First-principles data

| Formula | Symmetry | Theory | Mean atomic volume [Å3/atom] | experimental value |
|---|---|---|---|---|
| tetragonal La9 P7 Rh2 Si2 | I4/mmm, no. 139 | r2SCAN meta-GGA | 26.1 | - |
| As3SeCl | P31m | r2SCAN+D4 | 27.8 | - |
| tetragonal Cl4 Co1 F2 Rb2 | I4/mmm, no. 139 | r2SCAN+rVV10 | 23.3 | - |
| AgY2PSe2 | P-3m1 | r2SCAN meta-GGA | 23.8 | - |
| K9(CN2)4(N3) | P1 | r2SCAN meta-GGA | 18.8 | - |
| tetragonal Cr1 O6 Sr2 Tc1 | P4/mmm, no. 123 | r2SCAN meta-GGA | 11.8 | - |
| orthorhombic F23 Mn12 | Imm2, no. 44 | r2SCAN+U+rVV10 | 13.2 | - |
| tetragonal As2 Mn4 Sr1 Te2 | I4/mmm, no. 139 | r2SCAN+rVV10 | 24.4 | - |
| orthorhombic Cs1 Cu1 F5 | Immm, no. 71 | r2SCAN meta-GGA | 16.2 | - |
| rhombohedral Ba1 Br3 K1 | R-3, no. 148 | r2SCAN+rVV10 | 41.2 | - |
| orthorhombic Li1 Mn1 O4 | Cmcm, no. 63 | r2SCAN meta-GGA | 11.9 | volume = 12.27 Å³/atom (diffraction) |
| Cs2LiAsS4 | Fddd | r2SCAN+rVV10 | 30.4 | - |